| Crystal | Space group | Method | Average volume per atom [Å^3/atom] | experiment |
|---|---|---|---|---|
| NbTiHf$_{2}$Ge$_{2}$ | P$\bar{4}$m2 | r²SCAN | 17.9 | - |
| aluminum antimonate | P2$_{1}$ | HSE06 | 20.0 | - |
| beta-molybdenum monoboride | - | MACE-MPA-0 (machine-learned potential) | 10.4 | MoB (I41/amd): volume = 10.23 Å³/atom (diffraction) |
| Sn$_{2}$CuIrMg$_{4}$ | P$\bar{6}$m2 | PET-OMAD-S (machine-learned potential) | 19.0 | - |